First-principles data

crystal & symmetry & functional & result & observed \\
\hline
FeB-type YPt & Pnma & BEEF-vdW, with its ensemble's spread & formation energy -1.3 eV per atom & formation enthalpy -208 kJ/mol (powder, direct synthesis calorimetry at 1473 K) \\
monoclinic S$_{3}$SnTl$_{2}$ & C2/m & r2SCAN0 & theoretical band gap 2.5 eV & band gap 1.44 eV (indirect) \\
2H-tungsten diselenide & - & HSE06 & formation energy -0.6 eV per atom & formation enthalpy -185.3 kJ/mol (298 K) \\
monoclinic disodium octaborate & P2$_{1}$/c & PBEsol & lattice constant a 8.484 Å; lattice constant b 17.900 Å; lattice constant c 6.538 Å; cell angle β 95.72 degrees & - \\